Computed values

At the PBEsol+DMFT level, TaV2Si6 (C222, No. 21) (under biaxial strain of -1.5% in the (001) plane) shows a largest lasting magnetic moment of any d shell in the paramagnetic regime of 0.189 μB, a largest instantaneous d-shell magnetic moment of 1.833 μB and a mass enhancement m*/m of 1.161. According to HSE06, Sr2AsCl (R-3m) has a computed band gap Eg of 2.05 eV. According to PBEsol+DMFT, HfMoSe3Te (P3m1, No. 156) has a largest lasting magnetic moment of any d shell in the paramagnetic regime of 0.304 μB, a largest instantaneous d-shell magnetic moment of 1.930 μB and a mass enhancement m*/m of 1.192. According to LDA, Ir4Au5Ni (P4/mmm, No. 123) has a net spin moment of 0.08 μ_B/atom. At the PET-OMat-S (machine-learned potential) level, TiNb2Si2 (P4/mbm, No. 127) (under biaxial strain of -0.75% in the (001) plane) shows a cell volume per atom of 15.6 Å^3/atom. According to PBEsol, TaNb2Ni2Al7 (Cm, No. 8) (-1.5% strain applied along the [010] axis) has a cell volume per atom of 14.8 Å^3/atom. At the PBEsol level, C15 LuNi2 (remark: doubtful) shows a cell volume per atom of 14.1 Å^3/atom. When it is measured, the volume is 14.81 Å³/atom (diffraction). According to PBEsol, Cr4Zn2CS (P-3m1, No. 164) (remark: not the ground state) has an aggregate shear-wave velocity VS of 3.880 km/s and a Debye temperature ΘD from the average sound velocity of 567.2 K.